First-principles data

[PBEsol] Ir2FeMg [Fm-3m]: C12 = 171.3 GPa, C44 = 134.1 GPa, highest spin magnetic moment among all atomic sites = 3.094 μB, magneto-crystalline anisotropy energy per atom (positive values indicate an easy axis) = 0.000 meV/atom, magnetocrystalline anisotropy energy per unit volume (positive values favor an easy axis) = 0.000 MJ/m³, M_orb for the most magnetic atomic species = 0.121 μB
[PBEsol] Cu2PtFe [I-4m2]: C12 = 173.4 GPa, C13 = 175.3 GPa, C33 = 258.3 GPa, C44 = 97.02 GPa, highest spin magnetic moment among all atomic sites = 2.942 μB, isotropic Poisson ratio (VRH) = 0.350
[r2SCAN] CoRuHfSc [P4mm]: C12 = 77.47 GPa, C13 = 87.11 GPa, C33 = 241.2 GPa, C44 = 71.64 GPa, isotropic Poisson ratio (VRH) = 0.269, isotropic aggregate VP = 5.107 km s⁻¹
[PBEsol] AlFeRuTi [F-43m]: C12 = 146.1 GPa, C44 = 106.4 GPa, highest spin magnetic moment among all atomic sites = 0.804 μB, isotropic Poisson ratio (VRH) = 0.291, isotropic aggregate VP = 6.781 km s⁻¹, shear sound speed (polycrystalline) = 3.679 km s⁻¹
[PBEsol] Pd2CoFe [I4/mmm]: C12 = 182.2 GPa, C13 = 155.0 GPa, C33 = 300.5 GPa, C44 = 123.0 GPa, highest spin magnetic moment among all atomic sites = 3.032 μB, isotropic Poisson ratio (VRH) = 0.295
[r2SCAN] IrFeTi2 [P4/mmm]: C12 = 110.4 GPa, C13 = 125.7 GPa, C33 = 314.9 GPa, C44 = 89.60 GPa, highest spin magnetic moment among all atomic sites = 1.767 μB, isotropic Poisson ratio (VRH) = 0.285
[PBEsol] GaCoFeCr [F-43m]: C12 = 209.0 GPa, C44 = 125.9 GPa, highest spin magnetic moment among all atomic sites = 1.444 μB, isotropic Poisson ratio (VRH) = 0.371
[PBEsol] TiFeCoSn [F-43m]: C12 = 160.2 GPa, C44 = 98.69 GPa, highest spin magnetic moment among all atomic sites = 0.735 μB, isotropic Poisson ratio (VRH) = 0.328, isotropic aggregate VP = 5.817 km s⁻¹, shear sound speed (polycrystalline) = 2.946 km s⁻¹
[PBEsol] MoCoSi [F-43m]: C12 = 164.0 GPa, C44 = 90.13 GPa, highest spin magnetic moment among all atomic sites = 0.313 μB, isotropic Poisson ratio (VRH) = 0.323, isotropic aggregate VP = 6.838 km s⁻¹, shear sound speed (polycrystalline) = 3.497 km s⁻¹
[r2SCAN] AlCo2Ru [Fm-3m]: C12 = 167.8 GPa, C44 = 148.2 GPa, highest spin magnetic moment among all atomic sites = 1.723 μB, isotropic Poisson ratio (VRH) = 0.288, isotropic aggregate VP = 6.446 km s⁻¹, shear sound speed (polycrystalline) = 3.518 km s⁻¹
[PBEsol] CoRu2Mo [P-6m2]: C12 = 206.6 GPa, C13 = 182.9 GPa, C33 = 519.5 GPa, C44 = 130.4 GPa, highest spin magnetic moment among all atomic sites = 1.246 μB, isotropic Poisson ratio (VRH) = 0.297
[PBEsol] FePt2Ga [I4/mmm]: C12 = 203.6 GPa, C13 = 168.8 GPa, C33 = 300.8 GPa, C44 = 76.40 GPa, highest spin magnetic moment among all atomic sites = 2.954 μB, isotropic Poisson ratio (VRH) = 0.353
[PBEsol] AgCo [P-3m1]: C12 = 128.8 GPa, C13 = 95.25 GPa, C33 = 250.0 GPa, C44 = 39.50 GPa, highest spin magnetic moment among all atomic sites = 1.787 μB, isotropic Poisson ratio (VRH) = 0.340
[PBEsol] AlNiCoNb [F-43m]: C12 = 189.5 GPa, C44 = 85.69 GPa, highest spin magnetic moment among all atomic sites = 0.516 μB, isotropic Poisson ratio (VRH) = 0.389, isotropic aggregate VP = 5.916 km s⁻¹, shear sound speed (polycrystalline) = 2.520 km s⁻¹
[PBEsol] PtCo [P4/nmm]: C12 = 127.7 GPa, C13 = 197.2 GPa, C33 = 342.9 GPa, C44 = 134.2 GPa, highest spin magnetic moment among all atomic sites = 1.855 μB, isotropic Poisson ratio (VRH) = 0.305; vs measured: PtCo (P4/mmm): ordered moment = 1.7 μB (powder, for Co, neutron diffraction)
[PBEsol] TiVRuSn [F-43m]: C12 = 137.6 GPa, C44 = 103.8 GPa, highest spin magnetic moment among all atomic sites = 2.266 μB, isotropic Poisson ratio (VRH) = 0.295, isotropic aggregate VP = 5.881 km s⁻¹, shear sound speed (polycrystalline) = 3.170 km s⁻¹
[PBEsol] AlNiRuMn [F-43m]: C12 = 163.9 GPa, C44 = 134.5 GPa, highest spin magnetic moment among all atomic sites = 3.108 μB, isotropic Poisson ratio (VRH) = 0.293, isotropic aggregate VP = 6.445 km s⁻¹, shear sound speed (polycrystalline) = 3.485 km s⁻¹
[PBEsol] Ta3Mo13 [Pm-3m]: C12 = 160.6 GPa, C44 = 104.8 GPa, maximum zone-centre vibrational frequency of the computational cell = 262.1 cm⁻¹
[PBEsol] MnAu2Ag [I-4m2]: C12 = 137.5 GPa, C13 = 127.2 GPa, C33 = 177.4 GPa, C44 = 58.91 GPa, highest spin magnetic moment among all atomic sites = 4.077 μB, isotropic Poisson ratio (VRH) = 0.376
[PBEsol] RuCo2Ag [P3m1]: C12 = 178.1 GPa, C13 = 116.6 GPa, C33 = 331.4 GPa, C44 = 56.66 GPa, highest spin magnetic moment among all atomic sites = 1.730 μB, isotropic Poisson ratio (VRH) = 0.327
[PBEsol] AlPtCoIr [P4mm]: C12 = 97.71 GPa, C13 = 203.0 GPa, C33 = 312.7 GPa, C44 = 124.4 GPa, highest spin magnetic moment among all atomic sites = 1.898 μB, isotropic Poisson ratio (VRH) = 0.308
[PBEsol] NiPd3 [I4/mmm]: C12 = 185.0 GPa, C13 = 175.0 GPa, C33 = 267.0 GPa, C44 = 96.85 GPa, highest spin magnetic moment among all atomic sites = 0.897 μB, isotropic Poisson ratio (VRH) = 0.351
[PBEsol] GaCo2Ir [F-43m]: C12 = 226.1 GPa, C44 = 113.0 GPa, highest spin magnetic moment among all atomic sites = 1.754 μB, isotropic Poisson ratio (VRH) = 0.404
[PBEsol] NiCoRu2 [R-3m]: C12 = 193.0 GPa, C13 = 136.9 GPa, C33 = 535.9 GPa, C44 = 145.7 GPa, highest spin magnetic moment among all atomic sites = 1.082 μB, isotropic Poisson ratio (VRH) = 0.262
[PBEsol] NiRh2Ge [Fm-3m]: C12 = 235.5 GPa, C44 = 112.2 GPa, highest spin magnetic moment among all atomic sites = 0.534 μB, isotropic Poisson ratio (VRH) = 0.415